Simulation summary

At the PW91 level, BaC2 (space group P6/mmm, no. 191) shows a mean density of states in a window of roughly ±0.2 eV centred on EF of 0.269 states/eV per atom and an average electron speed at the Fermi level of 7.796 10⁵ m/s.
At the PBE level, NiCoGe2Si2 (space group R-3m, no. 166) shows a mean density of states in a window of roughly ±0.2 eV centred on EF of 0.201 states/eV per atom.
At the PW91 level, CsCl-type RhY (at 2 GPa) (remark: doubtful) shows a mean density of states in a window of roughly ±0.2 eV centred on EF of 0.540 states/eV per atom and an average electron speed at the Fermi level of 4.823 10⁵ m/s.
According to PBEsol, Ga3Cd5 (space group Pmmm, no. 47) (+2% biaxial strain in the (010) plane) (remark: doubtful) has a mean density of states in a window of roughly ±0.2 eV centred on EF of 0.339 states/eV per atom and a strain energy per atom of 3.946 meV atom⁻¹.
At the r²SCAN level, HfNbO4 (space group R-3m) (+2.4% uniaxial strain along [0001]) shows a mean density of states in a window of roughly ±0.2 eV centred on EF of 0.892 states/eV per atom, a strain energy per atom of 2.499 meV atom⁻¹ and a σ (uniaxial, tension positive) of 4.152 GPa.
According to revPBE, Fe2V3Nb3 (space group R3m, no. 160) (on the lattice of Nb3V3Ru2) has a mean density of states in a window of roughly ±0.2 eV centred on EF of 0.896 states/eV per atom.
According to PBE, Cu3Au-type MnNi3 (-0.5% biaxial strain in the (111) plane) has a mean density of states in a window of roughly ±0.2 eV centred on EF of 1.053 states/eV per atom, a spin polarisation near the Fermi level of 11.12 % and a highest spin magnetic moment among all atomic sites of 3.013 μB. In experiments on unstrained MnNi3 (Pm-3m), the ordered moment is 3.18 μB (powder, for Mn, ordered, W = 0.905, neutron diffraction).
According to PBEsol, GaInNAs (space group Pm, no. 6) (-0.5% uniaxial strain along [010]) has a mean density of states in a window of roughly ±0.2 eV centred on EF of 0.113 states/eV per atom, a strain energy per atom of 0.172 meV atom⁻¹ and a σ (uniaxial, tension positive) of -0.515 GPa.
According to PBE, delta-HfN has a mean density of states in a window of roughly ±0.2 eV centred on EF of 0.315 states/eV per atom, an average electron speed at the Fermi level of 10.55 10⁵ m/s, a polycrystalline shear modulus in the Voigt-Reuss-Hill approximation of 162.2 GPa, a Young's modulus (Voigt–Reuss–Hill average) of 405.5 GPa, a C11 of 584.3 GPa and a C12 of 113.3 GPa. In the lab, HfN (Fm-3m) shows a shear modulus of 174 GPa (rock salt), a Young's modulus of 420 GPa (ceramic, 298 K, 5% porosity), a C11 of 679 GPa (rock salt) and a C12 of 119 GPa (295 K, neutron scattering).
At the PBEsol level, NiPtCoMn (space group Pmmm, no. 47) (remark: doubtful) shows a mean density of states in a window of roughly ±0.2 eV centred on EF of 1.230 states/eV per atom and a spin polarisation near the Fermi level of 21.33 %.
At the WC level, Ga5CoSc (space group P4/mmm, no. 123) (on the lattice of YCoGa5) shows a mean density of states in a window of roughly ±0.2 eV centred on EF of 0.335 states/eV per atom.
According to PW91, MgAgCu (space group Imma) (+2% uniaxial strain along [010], other dimensions held) has a mean density of states in a window of roughly ±0.2 eV centred on EF of 0.378 states/eV per atom.
According to r²SCAN, Sr2ZrNbO6 (space group P4/mmm) (at 4 GPa) has a mean density of states in a window of roughly ±0.2 eV centred on EF of 0.220 states/eV per atom.
According to PBEsol, SnCuBi2 (space group C2/m, no. 12) (at 0.5 GPa) has a mean density of states in a window of roughly ±0.2 eV centred on EF of 0.534 states/eV per atom and an average electron speed at the Fermi level of 9.338 10⁵ m/s.
According to r²SCAN, NiMoSi (space group F-43m, no. 216) has a mean density of states in a window of roughly ±0.2 eV centred on EF of 0.444 states/eV per atom, an average electron speed at the Fermi level of 1.840 10⁵ m/s, a spin polarisation near the Fermi level of 33.74 % and a highest spin magnetic moment among all atomic sites of 1.321 μB.
According to PBE+D3(BJ), BiI (space group P6_3/mmc, no. 194) (remark: doubtful) has a mean density of states in a window of roughly ±0.2 eV centred on EF of 1.112 states/eV per atom.